Calculated properties

1. Ti2Pt2C (space group P-3m1): r2SCAN meta-GGA mass density 12.25 g/cm^3, E_hull (compound itself excluded from the hull) 155 meV/atom, E_coh per atom 6.50 eV/atom, total density of states (TDOS) at E_F 0.57 per eV per atom
2. GdTaO4 (space group P21/c): r2SCAN meta-GGA maximum local magnetic moment 6.85 Bohr magnetons, magnetisation μ_0M 0.00 T, energetic preference for ferromagnetism over the lowest-lying alternative ordering -1 meV per magnetic atom; vs measured: GdTaO4 (C2/c): saturation moment per atom = 1.147 μB (powder, saturating magnetisation at 2 K and 9 T)
3. cubic Mg3P2: r2SCAN meta-GGA net spin moment 0.00 μ_B/atom
4. YCo4Ga (space group Cccm, no. 66): r2SCAN meta-GGA maximum local magnetic moment 1.91 Bohr magnetons, magnetisation μ_0M 0.86 T, magnitude of the spin polarisation P at the Fermi energy 42 %, energetic preference for ferromagnetism over the lowest-lying alternative ordering 80.8 meV per magnetic atom; vs measured: YCo4Ga (alloy, P6/mmm): ordered moment = 0.9 μB (for Co, 293 K, neutron powder diffraction), saturation moment per atom = 0.7167 μB (4 K, magnetisation to 9 T)
5. W3Mo (space group Fm-3m, no. 225): r2SCAN meta-GGA net spin moment 0.00 μ_B/atom
6. MgCrN2 (space group R-3m, no. 166): r2SCAN meta-GGA heat of formation -0.84 eV/atom
7. Ca5Au2Sb (space group I4/mcm): r2SCAN meta-GGA mean energy for a set of vacant lattice sites 0.68 eV
8. GaNbSi22O48 (space group P1, no. 1): r²SCAN+rVV10 heat of formation -2.99 eV/atom
9. Ni3CoTe8 (space group P2/m, no. 10): r2SCAN meta-GGA (remark: the magnetic order is undecided) maximum local magnetic moment 1.27 Bohr magnetons, magnetisation μ_0M 0.00 T, magnitude of the spin polarisation P at the Fermi energy 0.00 %
10. B9C2N9 (space group R3m, no. 160): r2SCAN meta-GGA atomic volume 5.9 A^3/atom
11. RbNbO3 (space group P4mm, no. 99): HSE06 hybrid DFT calculated minimum direct band gap 3.74 eV
12. L12 TiIr3 (space group Pm-3m): r2SCAN meta-GGA mean energy for a set of vacant lattice sites 3.07 eV
13. Hf2Ta4C5 (space group R-3m, no. 166): r2SCAN meta-GGA K_0 285 GPa
14. ErPdGa2 (space group Cmcm, no. 63): r2SCAN meta-GGA shear modulus G 57 GPa, modulus of elasticity in tension 145 GPa
15. Sc11Hg4B20 (space group P-3m1, no. 164): r2SCAN meta-GGA atomic volume 11.9 A^3/atom
16. Ca2Y2Hf4N7 (space group P3m1): r2SCAN meta-GGA mass density 8.48 g/cm^3, E_coh per atom 6.49 eV/atom, total density of states (TDOS) at E_F 0.187 per eV per atom